## Sr2TiO4 (Pbam)
GW (G0W0 from PBEsol) results
theoretical band gap: 4.50 eV
experimental value: Sr2TiO4 (I4/mmm): band gap 3.25 eV (powder, photoelectrochemical photocurrent spectrum)

## rhombohedral Ni4Cu3 (No. 146), lattice fixed to that of Pt4Cu3
PBEsol+SOC results
density of states within about 0.2 eV of the Fermi level: 1.391 states/eV per atom
largest spin moment on one atom: 0.498 μB
largest orbital moment on one atom, in size: 0.062 μB

## cubic Lu4NO3 (No. 221)
optB86b-vdW results
volume: 12.8 Å³ per atom

## In6AlP5As2 (R3m)
DFT (PBEsol) results
mean electron effective mass: 0.04 electron masses

## InGa4NAs4 (R3m)
r2SCAN meta-GGA results
formation energy: -0.34 eV per atom

## tetragonal ZrVAg (No. 129)
rev-vdW-DF2 results
formation energy: -0.03 eV per atom

## Mn3Pt (P4mm)
MACE-MPA-0 (machine-learned potential) results
remark: not the ground state; doubtful
highest zone-centre vibration of the computed cell: 207.4 cm⁻¹

## orthorhombic TiMoZnAl (No. 47)
SevenNet-0 (machine-learned potential) results
remark: without LO-TO splitting
highest zone-center phonon frequency: 278 cm⁻¹

## hexagonal Fe3PbGe2 (No. 187)
MACE-MPA-0 (machine-learned potential) results
remark: without LO-TO splitting
highest zone-center phonon frequency: 245 cm⁻¹

## monoclinic LiSn2I5 (No. 5), under uniaxial strain of -1% in the [100] direction
AM05 results
volume: 39.7 Å³ per atom

## AuAlSe2 (P42/m)
HLE16 results
mean electronic relative permittivity: 3.935
long-wavelength refractive index (mean over directions): 1.984
birefringence (extraordinary less ordinary index): 0.067

## Na3VO8 (I-42m)
r2SCAN meta-GGA results
remark: doubtful
hole mass (harmonic mean over directions): 4.578 m_e